According to DFT-PBE, Pb<sub>2</sub>ZrRuO<sub>6</sub> [I4mm] has a theoretical band gap of 0.0 eV.
At the DFT (LDA) level, rock-salt AgCl [Fm-3m] (on the lattice of NaCl) (remark: without LO-TO splitting) shows a highest zone-center phonon of 115 cm⁻¹. As measured, unstrained AgCl (Fm-3m) has a highest zone-centre phonon of 119 cm⁻¹ (25 K, far-infrared reflection).
According to MACE-MPA-0 (machine-learned potential), MoSi2-type FeAl<sub>2</sub> [I4/mmm] has a formation energy of -0.3 eV per atom. Experiment gives FeAl2 (P-1) a formation enthalpy of -81.59 kJ/mol (298 K).
At the DFT-PBEsol level, HfZrCN [R3m] (biaxial ε<sub>∥</sub> = -3.6%, (10-10) plane) shows a volume of 11 Å³ per atom.